In8 S6 Se1 Te1 (Cm), -1% (010) biaxial strain by r2SCAN => mean electron mass 0.39 electron masses
10H-ZnS, (0001) in-plane biaxial strain of +1.5% by PW91 => hole mass (harmonic mean over directions) 0.379 m_e [observed: unstrained ZnS (phase not stated): hole mass 0.58 m_e]
InGaAsBi (Pmm2) by LDA => energy of formation -0.1 eV per atom
cubic perovskite BaMoO$_{3}$ (Pm$\bar{3}$m) by PBE => volume 13 Å³ per atom
HfZr$_{3}$O$_{8}$ (C222) by HSE06 => calculated smallest direct gap 5.682 eV
rock salt KF by PBEsol+SOC => calculated band gap 6.1 eV [observed: band gap 10.8 eV]
SnGeSi (Pmm2) by r2SCAN => volume 26 Å³ per atom
NaPbI$_{3}$ (Pm$\bar{3}$m) by HSEsol => calculated band gap 1.9 eV
InGaAlN$_{3}$ (P3m1) by HSE06 => calculated smallest direct gap 1.710 eV
NbWSe$_{3}$Te (P3m1), (0001) in-plane biaxial strain of +1% by rev-vdW-DF2 => strain normal to the (0001) plane -0.485 %
ZrNbTi2O8 (C222), +2.4% biaxial strain in the (010) plane by r2SCAN (remark: doubtful: the average over energy may be far from the value at the Fermi level itself, and can even change the other way) => density of states within about 0.4 eV of the Fermi level 0.277 states/eV per atom
CdCoO$_{2}$ (Cmmm) by PBE => density 7.157 g/cm³, mean distance to the nearest neighbour 2.258 Å, lattice constant a 6.487 Å, lattice constant b 9.254 Å, lattice constant c 3.144 Å, mean distance from the Co site to its 6 nearest neighbours 2.277 Å